Calculations on r-BN (at 4.5 GPa) with HSE06 (remark: doubtful) yield a hole effective mass mh* harmonically averaged over directions of 0.851 mₑ.
Calculations on CS₂ (P4₂/mnm) (+2.25% biaxial (001) strain at constant perpendicular cell length) with mBEEF yield an average electron effective mass of 1.80 mₑ.
With HLE17, we obtain for PtFe₆Ni₇ (P4/mmm) an average DOS within approximately ±0.4 eV of the Fermi level of 0.756 states/eV per atom, a spin polarization P close to the Fermi level of -67.28 % and a maximum local spin moment of 2.889 Bohr magnetons.
With r²SCAN, we obtain for Cd₅SSeTe₃ (R3m) a heat of formation of -0.61 eV atom⁻¹.
Calculations on NbV2S2Se4 (P3m1) (spins ferromagnetic) with HSE03 (remark: doubtful) yield a total magnetic moment per atom of 0.28 μ_B/atom.
With PET-MAD-S 1.6+D3(BJ) (machine-learned potential), we obtain for C₆H₂₂Br₄N₂Sn (P1̄) (at 4 GPa) a wavenumber of the lowest-lying optical phonon at the Brillouin zone centre (negative if imaginary) of 48.99 cm-1.
Calculations on CrN (I4/mmm) (ε = -3% along [100], all other strain components zero) with PBEsol yield a total magnetic moment per atom of 0.00 μ_B/atom.
Calculations on BaHfSe₃ (I4/mcm) with HSE06 (remark: doubtful: it includes the strain energy of another functional's geometry) yield a heat of formation of -1.83 eV atom⁻¹.
With PBEsol, we obtain for TaRu₂In (Fm3̄m) an atomic volume of 15.6 Å³ per atom.
Calculations on C₄H₅N₃O₅ (P1̄) ((001)-plane biaxial strain: -2.4%) with rVV10 (remark: doubtful) yield a hole effective mass mh* harmonically averaged over directions of 3.802 mₑ.
Calculations on Nb4W5Ta (P4/mmm) with v2-sregTM yield a theoretical bandgap energy of 0.00 eV.
With r²SCAN, we obtain for ScCo₂C (P6₂22) (at 2.5 GPa) an atomic volume of 11.1 Å³ per atom.
Calculations on Mg₃Ag₂P₂S (P4/mmm) (at 16 GPa) with PET-OMAD-S (machine-learned potential) yield an atomic volume of 15.2 Å³ per atom.
Calculations on CaMgGe (P6̄2m) with PET-OMat-S (machine-learned potential) yield a compression modulus of 46 GPa.
Calculations on Fe₂Pt₃Pd₂ (C2/m) with MACE-MPA-0 (machine-learned potential) yield a VRH shear modulus G of 71.50 GPa, an E_Hill of 192.4 GPa, a Poisson's ratio from the Hill-averaged bulk and shear moduli of 0.345, a longitudinal sound speed in the polycrystalline material of 4.547 km s⁻¹, a polycrystalline transverse sound velocity of 2.209 km s⁻¹ and a Debye temperature from elastic constants of 301.5 K.
Calculations on C₆BrI₂N₃O₆ (C2) with N12 yield a theoretical bandgap energy of 1.67 eV.
With MACE-MPA-0 (machine-learned potential), we obtain for ZnSi₂O₅ (C2/c) a VRH shear modulus G of 83.37 GPa, an E_Hill of 218.2 GPa, a Poisson's ratio from the Hill-averaged bulk and shear moduli of 0.309, a longitudinal sound speed in the polycrystalline material of 8.562 km s⁻¹, a polycrystalline transverse sound velocity of 4.503 km s⁻¹ and a Debye temperature from elastic constants of 691.8 K.
With LDA, we obtain for Ba2ZnMoO6 (Fm-3m) a theoretical Eg^dir of 2.454 eV.
With HSE06+D3(BJ), we obtain for ZnS₂C₂Se₆F₆ (R3̄) a theoretical bandgap energy of 0.45 eV.
With PET-OMat-S (machine-learned potential), we obtain for MoNb₅Co₄Ni₂ (Imm2) an atomic volume of 14.3 Å³ per atom.
Calculations on PbWS₂Se₂ (P3̄m1) with PBEsol+SOC yield an average DOS within approximately ±0.2 eV of the Fermi level of 0.374 states/eV per atom.
With PET-OMat-S (machine-learned potential), we obtain for D019 Fe₃Ge (-1.2% [0001] uniaxial strain) an atomic volume of 11.9 Å³ per atom. In experiments on unstrained Fe3Ge (P63/mmc), the volume is 12.21 Å³/atom (diffraction).
With r²SCAN, we obtain for HfTi₃CN₂ (P1) (-1.6% [100] uniaxial strain) a cell length a of 5.786 Å, a b-axis length of 5.950 Å, a c lattice constant of 6.110 Å, a volumetric mass density of 7.417 g/cm^3, a mean nearest-neighbor separation of 2.093 Å and a minimum first-shell coordination distance d_min of C of 2.081 Å.
Calculations on Hf4ZrN4 (I4/m) (-1.5% biaxial strain in the (001) plane) with optB88-vdW (remark: doubtful: the average over energy may be far from the value at the Fermi level itself, and can even change the other way) yield an average DOS within approximately ±0.2 eV of the Fermi level of 0.433 states/eV per atom.
With OFR2, we obtain for ordered Al₀.₅In₂.₅Zr₂ (P4/mmm) an average DOS within approximately ±0.2 eV of the Fermi level of 0.583 states/eV per atom.
Calculations on Fr₃CsBrCl₃ (Amm2) with PBEsol yield a VRH shear modulus G of 6.01 GPa, an E_Hill of 15.78 GPa, a median optical excitation energy of 9.755 eV, a Poisson's ratio from the Hill-averaged bulk and shear moduli of 0.311 and a longitudinal sound speed in the polycrystalline material of 2.178 km s⁻¹.
With MACE-MPA-0 (machine-learned potential), we obtain for MgLaPtIn₃ (Pmma) a heat of formation of -0.60 eV atom⁻¹.
With r²SCAN, we obtain for CaPdSi₃ (Cmmm) a volumetric mass density of 4.182 g/cm^3, a mean nearest-neighbor separation of 2.502 Å, a cell length a of 3.978 Å, a b-axis length of 22.18 Å, a c lattice constant of 4.155 Å and an avg. NN distance at the Pd site (5 neighbors) of 2.413 Å.
Calculations on BeCuGaSe₃ (P1) (Cm ordered phase, 71% dissimilar pairs) with HSE06 yield a theoretical bandgap energy of 1.79 eV.
Calculations on InAl₂As₃ (Imm2) (ε = +2% along [001], all other strain components zero) with GFN1-xTB (tight binding) yield a strain energy of 2.105 meV/atom and a uniaxial stress (+ tensile, − compressive) of 1.444 GPa.
With HSE06, we obtain for Hf₂SnGeO₈ (I4̄m2) (under +1.5% shear between [110] and [001]) a theoretical Eg^dir of 5.089 eV.
With r²SCAN, we obtain for Ga4AlAs5 (I-4) an atomic volume of 22.8 Å³ per atom.